Computed values

indium monoselenide (space group C2/m, #12), (100) biaxial strain, ε = -1% / LDA / calculated min. direct gap: 1.194 eV [lab value: unstrained InSe (rhombohedral, R3m): smallest direct gap 1.35 eV]
BeLi2F4 (space group I-42m) / PBEsol+D3(BJ) / calculated min. direct gap: 8.058 eV
Ga₅AlAs₄Sb₂ (space group P3m1, #156) / HSE06 / calculated min. direct gap: 0.367 eV
alpha-carbon tetrafluoride, at 6 gigapascals / HSE06+D3 / calculated min. direct gap: 12.87 eV
Ca₂Ni₂O₅ (space group P4/mmm, #123), ε_biax = +3.6% in the (110) plane, all other strains zero / HSE06 (remark: doubtful) / calculated min. direct gap: 0.817 eV
Cu3ScAl2Se6 (space group C2) / r2SCAN+D3(BJ) / calculated min. direct gap: 1.722 eV
C₅FeS₅ (space group C2/c, #15), at 2 gigapascals / HSE12 / calculated min. direct gap: 2.902 eV / harmonic average of the effective mass of holes over crystal directions: 1.314 m_e
MgAl₂Se₂S₂ (space group C2, #5) / HSE06 / calculated min. direct gap: 3.665 eV / harmonic average of the effective mass of holes over crystal directions: 1.214 m_e
Sr₄CuAuBi₂ (space group P4/mmm, #123) / HSE06 / calculated min. direct gap: 0.183 eV
In3GaSe3S (space group R3m), +3.6% shear strain between [11-20] and [0001] / PBE0 / calculated min. direct gap: 1.819 eV
gahnite (zinc aluminate), ε_[110] = -0.5%, uniaxial / DD-r2SCANH / calculated min. direct gap: 7.524 eV
Ge₆H₁₈F₂N₂Pd (space group C2/m, #12) / r2SCANh / calculated min. direct gap: 3.738 eV
Tl₂Cu₂ZrSe₄ (space group C2/m, #12), (001) biaxial strain, ε = +0.5% / r²SCAN / calculated min. direct gap: 0.290 eV
carbon ditelluride (space group Pbcn, #60) / vdW-DF3-opt2 / calculated min. direct gap: 1.056 eV
C₅H₅NO₃S (space group P2₁/c, #14), at 2 gigapascals / DD-RSH-CAM / calculated min. direct gap: 5.860 eV
C7H8P4Te (space group P21) / r2SCAN+D4 / calculated min. direct gap: 0.763 eV
SrBi2O6 (space group P-31m) / evGW0@PBEsol / calculated min. direct gap: 3.051 eV / median energy of optical transitions: 8.928 eV
SnSi₅ (space group R32, #155), fixed GeSi₅ cell / HSE06 / calculated min. direct gap: 1.446 eV
In₂Al₅As₄P₃ (space group R3m, #160), at 2 gigapascals / PBE0-1/3 / calculated min. direct gap: 3.176 eV
Hf₂RuPdP₂ (space group P4̄m2, #115) / B1WC / calculated min. direct gap: 1.712 eV
SnIBr₂ (space group C2/m, #12), ε_biax = -3% in the (001) plane, all other strains zero / r2SCAN+D3(BJ) / calculated min. direct gap: 2.276 eV
Ag₄CuAuNb₂Te₈ (space group I4̄m2, #119), at 1.5 gigapascals / HSE06 / calculated min. direct gap: 1.819 eV
HgCd₆Te₇ (space group I4̄m2, #119) / r2SCAN-L / calculated min. direct gap: 0.755 eV
tellurium (space group Pnnm, #58) / HSE06+D3(BJ) / calculated min. direct gap: 1.131 eV [lab value: Te (P3121): band gap 0.33 eV]
4H-gallium selenide / LDA / calculated min. direct gap: 0.764 eV [lab value: GaSe (P63mc): band gap 3.5 eV (film, 1 layer, 77 K, scanning tunnelling spectroscopy)]
HP1-silicon disulfide, shear strain of +2.4% between the [010] and [100] directions / rev-vdW-DF2 / calculated min. direct gap: 3.045 eV
chrysene (C₁₈H₁₂) / HSE06+D3 / calculated min. direct gap: 3.296 eV / harmonic average of the effective mass of holes over crystal directions: 1.886 m_e [lab value: optical gap 3.3 eV (20 K, transmission EELS)]
SrBi₂SnO₆ (space group R3, #146) / DD-r2SCANH / calculated min. direct gap: 4.750 eV
Rb₂MgBr₂Cl₂ (space group I4/mmm, #139), fixed Cs₂MgBr₂Cl₂ cell / DD-RSH-CAM / calculated min. direct gap: 7.471 eV
Ne (space group Im-3m), at 1.5 GPa / TPSSh / calculated min. direct gap: 14.28 eV [lab value: Ne (solid, Fm-3m) at ambient pressure: band gap 21.4 eV (single crystal)]
Ag₂SiSe₃ (space group Cc, #9) / HSE06 / calculated min. direct gap: 1.476 eV
LiSr2AuO4 (space group P4/mmm), -2% biaxial strain in the (001) plane / HSE06 / calculated min. direct gap: 3.138 eV / harmonic average of the effective mass of holes over crystal directions: 1.300 m_e / strain energy per atom: 10.93 meV per atom / mean in-plane stress σ_∥ (positive = tensile): -6.227 GPa